DFT results

In experiments on Ag3AsS3 (R3c), the band gap is 1.85 eV (proustite, powder, diffuse reflectance spectroscopy). At the HSE06 hybrid DFT level, proustite (Ag3AsS3) shows a theoretical band gap of 2.08 eV.
According to HSE06 hybrid DFT, UScBa2O6 (Fm-3m) has a theoretical band gap of 4.02 eV.
In experiments on GaSb0.75As0.25 (alloy, F-43m), the band gap is 0.68 eV (polycrystal, 300 K, optical). At the DD-r2SCANH with spin-orbit coupling level, ordered GaSb0.75As0.25 (I-42m) shows a theoretical band gap of 0.62 eV.
At the HSE06 hybrid DFT level, ZnAgCl3 (C2/c) shows a theoretical band gap of 3.76 eV.
At the DD-r2SCANH with spin-orbit coupling level, ordered Hg0.5Cd0.25Zn0.25S (I-42m) shows a theoretical band gap of 1.57 eV.
According to GW (G0W0 from r2SCAN), ZnBa3ON2 (P4/mmm) (start: r²SCAN) has a theoretical band gap of 1.49 eV.
According to HSE06 hybrid DFT, BeLi2SiO4 (Pc) has a theoretical band gap of 8.04 eV.
Measurements on ZnLi2SiS4 (orthorhombic) find a band gap of 3.9 eV. According to r2SCAN meta-GGA, ZnLi2SiS4 (Pc) has a theoretical band gap of 4.01 eV.